Calculations on Cd substituting for Cu in CuAlSe2 (P42/m) (1 in 8) with HSE06 yield an energy of substitution of 0.84 eV.
Calculations on a neutral Ga vacancy (12-fold site) in AgGa4Al3 (P-1) (32-atom cell) with rVV10 yield a N(E) within ~0.4 eV of E<sub>F</sub> of 0.401 states/eV per atom.
With GAM, we obtain for the (10-10) face of C14 Laves phase Tc<sub>2</sub>Sc (slab thickness = 4.5 Å) a N(E) within ~0.2 eV of E<sub>F</sub> of 1.567 states/eV per atom.
With HSE06, we obtain for HfGeO<sub>4</sub> (No. 113) a volume per atom of 10.9 Å³ per atom. In experiments on HfGeO4 (I41/a), the volume is 10.34 Å³/atom (diffraction).
With LDA, we obtain for CuSn<sub>3</sub>O<sub>4</sub> (No. 38) a volume per atom of 16.4 Å³ per atom.
With r2SCAN+SOC, we obtain for Zn<sub>2</sub>Au<sub>2</sub>Ti (No. 63) a N(E) within ~0.2 eV of E<sub>F</sub> of 0.394 states/eV per atom.
With rev-vdW-DF2, we obtain for Al<sub>5</sub>Ni<sub>2</sub>CoRu<sub>2</sub> (No. 99) (remark: doubtful: it includes the strain energy of another functional's geometry) an enthalpy of formation of -0.67 eV per atom.
Calculations on Nb on the Ta site (site 1 of 2) in Ir<sub>3</sub>Ta (No. 166) (substitution level 1/12) with r²SCAN yield an a of 5.533 Å, a lattice parameter c of 20.12 Å, a ⟨d<sub>NN</sub>⟩ (dopant site, 12-fold coordination) of 2.763 Å and a volumetric strain based on volume per atom of 0.010 %.